DFT results

Calculations on a neutral Mg vacancy (next to 12 Cu, 2 Mg and 2 Pd) in Mg3PdCu8 (P-4m2) (24-atom cell, from the pure elements) with PBEsol yield a defect formation energy of 2.33 eV.
Experiment gives Ti0.5Si0.5O2 (alloy) a static permittivity of 23 (sol-gel film calcined at 600 C, 0.5 kHz to 13 MHz, approximate). With PBEsol, we obtain for titanium orthosilicate (Cmmm, no. 65) (remark: doubtful) a static k value of 103.2.
Calculations on Te2GeO6 (010) (P2_1/c, no. 14) (slab thickness = 6.9 Å) with PBEsol+D3(BJ) yield an E_vac − E_CBM of 3.89 eV.
With PW91, we obtain for La2ScAlO6 (R-3, no. 148) (remark: doubtful) a me* of 2.83 m0.
When SnO2 (Pbcn) is measured, the band gap is 3.74 eV (film, optical transmission). With r2SCAN, we obtain for the (001) surface of α-PbO2-type SnO2 (Pbcn) (5.3 Å film) a computed lowest direct bandgap of 1.218 eV.
Calculations on Sc5InN6 (C2/m, no. 12) with PET-OMAD-S+D3(BJ) (machine-learned potential) yield a volume per atom of 11.1 Å3/atom.
In the lab, GaAlO3 (alloy, R-3c) shows a band gap of 6.45 eV (film, XPS energy-loss onset). With HSE06@PBE, we obtain for GaAlO3 (0001) (R-3, no. 148) (slab thickness = 8.9 Å) a computed lowest direct bandgap of 5.237 eV.
With HSE06, we obtain for chalcopyrite zinc germanium phosphide (110) (slab thickness = 3.9 Å) an ionization potential of 6.18 eV.